[PBEsol] SnGaCu (I4mm): volume per atom = 17.9 Å^3/atom
[PBE] HfZr5N6 (C2/m), -1% biaxial strain in the (100) plane: electronic DOS in a window of about ±0.4 eV centered on the Fermi energy = 0.297 states/eV per atom
[PBEsol] AuMn (C2/m), (100) in-plane biaxial strain of -0.5% (remark: doubtful: a label or description may not fit the structure that was computed): lattice parameter c = 4.654 Å, ε_⊥ (normal to the (100) plane) = 0.492 %
[PET-OMAD-S (machine-learned potential)] CuPd3 (Cmmm), (001) in-plane biaxial strain of +0.8%: volume per atom = 14.0 Å^3/atom
[PBEsol] SrWO3 (Pm-3m): B_0 = 212 GPa
[PBE] AlBi2LaO6 (R3): calculated density = 7.635 g/cm3, average nearest-neighbor distance ⟨d_NN⟩ = 2.090 Å, a = 5.886 Å, lattice parameter c = 14.78 Å, ⟨d_NN⟩ (Al site, 6-fold coordination) = 1.990 Å
[PBE] ordered Mg0.2Zn0.8O (R3m), (0001) in-plane biaxial strain of +3%: hole effective mass (harmonic mean over directions) = 0.523 m_0, ΔE vs. the undeformed cell = 15.71 meV/atom, average in-plane stress (σ_xx + σ_yy)/2 (tensile > 0) = 6.756 GPa
[PBE] PbO, free-standing 2D crystal, -2.4% in-plane uniaxial strain perpendicular to the shortest lattice vector: ionization potential (IP) = 4.73 eV
[GW (G0W0 from PBEsol)] ZnO: calculated E_gap = 1.88 eV; vs measured: band gap 3.2 eV (wurtzite)
[PET-OMat-S (machine-learned potential)] MoSi2C3 (P3m1) (remark: without LO-TO splitting): ω_max(Γ) = 829 1/cm
[HSE06] Cu2CsI3 (Cmcm): calculated E_gap = 3.50 eV
[PBEsol] ordered MoS1.5Se0.5, free-standing 2D crystal: calculated minimum direct band gap = 1.593 eV
[PBEsol] SeO2 (P41212): hole effective mass (harmonic mean over directions) = 7.261 m_0, highest zone-center phonon frequency of the computed cell = 811.4 1/cm
[r²SCAN] MgPb2Se2Te (Immm): calculated density = 7.100 g/cm3, average nearest-neighbor distance ⟨d_NN⟩ = 2.957 Å, a = 4.269 Å, length of lattice vector b = 6.109 Å, lattice parameter c = 12.99 Å, ⟨d_NN⟩ (Mg site, 6-fold coordination) = 2.910 Å
[revPBE+D3(BJ)] ordered SnSSe0.5Te0.5 (P3m1), [0001] axis strained uniaxially by -1%: electronic DOS in a window of about ±0.4 eV centered on the Fermi energy = 0.256 states/eV per atom
[PBEsol] ZrTi3O8 (C222), +2.4% biaxial strain in the (100) plane: calculated E_gap = 2.29 eV
[optB88-vdW] ordered TlBr0.5Cl0.5 (P4/mmm): lowest zone-center optical phonon frequency (negative if imaginary) = 12.50 1/cm
[PBE] MnSe (P63/mmc) (remark: without LO-TO splitting): ω_max(Γ) = 191 1/cm
[PBE0] ordered In0.5Sc0.25Al0.25N (Cm), at the lattice parameters of In2GaAlN4: calculated E_gap = 2.96 eV
[SevenNet-l3i5 (machine-learned potential)] Ni8AuFe3 (Pmmm) (remark: without LO-TO splitting): ω_max(Γ) = 276 1/cm
[rigid-ion Morse (force field)] ordered Zr0.5Ti0.5O2 (I-4m2), (001) in-plane biaxial strain of +4.5%: volume per atom = 13.6 Å^3/atom
[MACE-MPA-0 (machine-learned potential)] Bi2ZnO6 (Pmn21), [010] axis strained uniaxially by +1.2%: ΔE vs. the undeformed cell = 0.520 meV/atom, uniaxial stress (+ tensile, − compressive) = 0.975 GPa
[LDA] RuVSi (F-43m) (remark: without LO-TO splitting): ω_max(Γ) = 299 1/cm
[PBE] MgZnO2 (P3m1): calculated minimum direct band gap = 1.734 eV; vs measured: MgZnO2 (alloy, P63mc): band gap 4.5 eV (film)
[PBEsol] VTaSi4 (Amm2): calculated density = 6.877 g/cm3, average nearest-neighbor distance ⟨d_NN⟩ = 2.488 Å, a = 3.551 Å, length of lattice vector b = 3.477 Å, lattice parameter c = 13.46 Å, ⟨d_NN⟩ (V site, 10-fold coordination) = 2.582 Å
[HSE06@PBE] ordered Sn0.5Ge0.5S0.5Se0.5 (Pmc21), (001) in-plane biaxial strain of -1%: calculated minimum direct band gap = 1.346 eV
[PBE] Zr2Ge2SeS (P4mm) (remark: doubtful: it includes the strain energy of another functional's geometry): formation energy = -1.08 eV/atom
[PBE+D3(BJ)] ordered AlTe0.25Se0.5S0.25 (P3m1): hole effective mass (harmonic mean over directions) = 0.311 m_0, Hill-averaged shear modulus G_H = 18.61 GPa, Young's modulus E in the Hill approximation = 46.38 GPa, elastic stiffness c11 = 90.25 GPa, elastic stiffness c12 = 23.67 GPa
[PBEsol] AlGaNiPd (P4mm): volume per atom = 13.0 Å^3/atom
[PBE] SnSb2S2Te2, sheet, +1% biaxial strain in its plane: ΔE vs. the undeformed cell = 1.419 meV/atom, mean normal membrane stress (tension positive) = 1.029 N/m
[PBE] CrInO3 (R3c), under biaxial strain of +2% in the (11-20) plane, other dimensions fixed: largest local spin magnetic moment μ_spin = 2.724 Bohr magnetons, ΔE vs. the undeformed cell = 9.747 meV/atom, average in-plane stress (σ_xx + σ_yy)/2 (tensile > 0) = 6.994 GPa; vs measured: unstrained CrInO3 (Pnma): ordered moment 2.5 μB (for Cr, 1.5 K, neutron powder diffraction)
[PBE+D3(BJ)+SOC] beta-brass (CuZn) (Pm-3m): electronic DOS in a window of about ±0.2 eV centered on the Fermi energy = 0.242 states/eV per atom, average band velocity magnitude at E_F = 13.57 10⁵ m/s